{"formula": "rock-salt sodium iodide", "xc": "r2SCAN+D4", "enthalpy of formation [eV atom⁻¹]": -1.48, "experiment": "formation enthalpy -288 kJ/mol (298 K)"}
{"formula": "CsCl-type caesium bromide", "case": "on the r2SCAN+rVV10 structure", "xc": "LC-ωPBE", "theoretical minimum vertical gap between the valence and conduction bands [eV]": 10.88, "experiment": "band gap 7.18 eV"}
{"formula": "tetragonal barium tungsten oxide", "xc": "PET-MAD, harmonic, on a structure that the potential relaxed and DFT didn't", "remark": "without LO-TO splitting", "highest-frequency Γ mode without LO–TO splitting [cm-1]": 925, "experiment": "highest zone-centre phonon 925 cm⁻¹ (spontaneous Raman)"}
{"formula": "ZnMn2As2", "sg": "P-3m1", "xc": "optB88-vdW", "a-axis length [Å]": 3.945, "length of lattice vector c [Å]": 6.679, "experiment": "a = 4.099, c = 6.572 Å (diffraction)"}
{"formula": "B31 rhodium monogermanide", "xc": "rVV10", "enthalpy of formation [eV atom⁻¹]": -0.47, "experiment": "formation enthalpy -110 kJ/mol (by direct synthesis calorimetry)"}
{"formula": "cesium hexaiodotellurate(IV)", "sg": "Fm-3m", "case": "on the r2SCAN+rVV10 structure", "xc": "HSE", "theoretical minimum vertical gap between the valence and conduction bands [eV]": 2.13}
{"formula": "dipotassium tetraborate", "sg": "P-1", "xc": "optB86b-vdW", "average volume per atom [Å³ per atom]": 11.9, "experiment": "volume 11.92 Å³/atom (diffraction)"}
{"formula": "PbFeO4B", "sg": "Pnma", "xc": "HSEsol", "K0 [GPa]": 73}
{"formula": "Cd4As2I3", "sg": "Pa-3", "xc": "OFR2", "enthalpy of formation [eV atom⁻¹]": -0.40}
{"formula": "pyrochlore yttrium dititanate", "sg": "Fd-3m", "xc": "r²SCAN", "second-order elastic constant C33 [GPa]": 362, "second-order elastic constant C44 [GPa]": 105, "second-order elastic constant C66 [GPa]": 105, "experiment": "C44 97.18 GPa (single crystal, resonant ultrasound spectroscopy)"}
{"formula": "hcp rhenium", "xc": "r2SCAN+D3", "K0 [GPa]": 401, "experiment": "bulk modulus 372 GPa (298 K, isothermal)"}
{"formula": "Tl2TeBr6", "sg": "P4/mnc", "case": "on the r2SCAN+rVV10 structure", "xc": "CAM-B3LYP", "theoretical minimum vertical gap between the valence and conduction bands [eV]": 5.24, "experiment": "optical gap 2.06 eV (optical)"}
{"formula": "alpha-cuprous azide", "xc": "optB86b-vdW", "enthalpy of formation [eV atom⁻¹]": 0.53, "experiment": "formation enthalpy 281 kJ/mol"}
{"formula": "orthorhombic gadolinium orthoaluminate", "xc": "BLYP", "ε(0)": 22.6, "experiment": "static permittivity 19.5"}
{"formula": "rhombohedral copper(I) ferrite", "xc": "rev-vdW-DF2", "remark": "the same as without the splitting, since it is a metal in rev-vdW-DF2", "highest Γ-point phonon frequency including LO-TO splitting [cm-1]": 668}
{"formula": "layered perovskite strontium pyroniobate", "sg": "Cmc2_1", "xc": "BLYP", "high-frequency dielectric constant": 4.51}
{"formula": "Sn3HgCs2Se8", "sg": "P2_12_12_1", "xc": "r2SCANh", "average volume per atom [Å³ per atom]": 35.3, "experiment": "volume 33.20 Å³/atom (293 K, diffraction)"}
{"formula": "titanium(III) oxybromide", "sg": "Pmmn", "xc": "HSEsol", "theoretical E_gap [eV]": 1.96, "experiment": "band gap 1.65 eV"}
{"formula": "monazite-type strontium selenate", "case": "on the r2SCAN structure", "xc": "G0W0@r2SCAN", "theoretical minimum vertical gap between the valence and conduction bands [eV]": 7.42}
{"formula": "elpasolite cesium sodium iron chloride", "xc": "vdW-DF3-opt2", "theoretical E_gap [eV]": 0.72, "experiment": "band gap 2.48 eV (cubic ordered double perovskite, single crystal, 90 K, optical absorption)"}
{"formula": "Ti2SnC MAX phase", "sg": "P63/mmc", "xc": "LDA", "a-axis length [Å]": 3.113, "length of lattice vector c [Å]": 13.509, "experiment": "a = 3.163, c = 13.675 Å"}
{"formula": "pyrite-type rhodium diselenide", "sg": "Pa-3", "xc": "vdW-DF-cx", "a-axis length [Å]": 6.019, "experiment": "a = 6.002 Å (pyrite, 66.7 at.% Se, X-ray powder diffraction)"}
{"formula": "Nb2AlC MAX phase", "sg": "P63/mmc", "xc": "r2SCAN, harmonic", "remark": "without LO-TO splitting", "highest-frequency Γ mode without LO–TO splitting [cm-1]": 634}
{"formula": "calcite (calcium carbonate)", "xc": "vdW-DF3-opt2", "theoretical E_gap [eV]": 5.04}
{"formula": "zirconium triselenide", "sg": "P2_1/m", "xc": "BEEF-vdW", "average volume per atom [Å³ per atom]": 26.1, "experiment": "volume 23.89 Å³/atom (diffraction)"}
{"formula": "orthorhombic caesium lead bromide", "xc": "LDA", "remark": "it relaxed far from the starting structure", "ε(0)": 16.0, "experiment": "static permittivity 20.5 (MHz dielectric measurement)"}
{"formula": "cubic europium titanium oxide", "xc": "GGA-PBEsol", "orientation-averaged shear modulus G [GPa]": 107, "polycrystalline elastic modulus E [GPa]": 272, "isotropic Poisson's ratio": 0.266, "second-order elastic constant C11 [GPa]": 367, "second-order elastic constant C12 [GPa]": 107, "second-order elastic constant C13 [GPa]": 107, "experiment": "Young's modulus 280 GPa (from the resonant ultrasound elastic moduli of Li et al.), C11 307.2 GPa (cubic perovskite, single crystal, 288 K, resonant ultrasound spectroscopy), C12 107.1 GPa (at 288 K, by resonant ultrasound spectroscopy, on a single crystal)"}
{"formula": "PbF2", "sg": "Fm-3m", "xc": "revPBE", "orientation-averaged shear modulus G [GPa]": 21.1, "polycrystalline elastic modulus E [GPa]": 56.6, "isotropic Poisson's ratio": 0.340, "second-order elastic constant C11 [GPa]": 95.0, "second-order elastic constant C12 [GPa]": 40.8, "second-order elastic constant C13 [GPa]": 40.8, "experiment": "shear modulus 22.7 GPa (β), Young's modulus 60.6 GPa (β), Poisson's ratio 0.334 (fluorite, 298 K, Hill average of single-crystal elastic constants, resonance), C11 88.8 GPa (fluorite, single crystal), C12 47.2 GPa (fluorite, single crystal)"}
{"formula": "WAl4", "sg": "Cm", "xc": "r²SCAN", "enthalpy of formation [eV atom⁻¹]": -0.15}
{"formula": "pyrite-type PtSb2", "sg": "Pa-3", "xc": "r2SCAN0", "a-axis length [Å]": 6.440, "experiment": "a = 6.43 Å (powder X-ray diffraction with silicon standard)"}
{"formula": "tetragonal caesium superoxide", "xc": "revPBE+D3", "O spin moment [μB]": 0.32}
{"formula": "rutile-type manganous fluoride", "case": "on the r2SCAN+U structure", "xc": "r2SCAN+U with independent particles and r2SCAN+U's gap, at long wavelengths", "refr. index": 1.53, "optical birefringence": 0.0234, "experiment": "refractive index 1.476 (rutile, single crystal), size of the birefringence 0.029 (at 632 nm)"}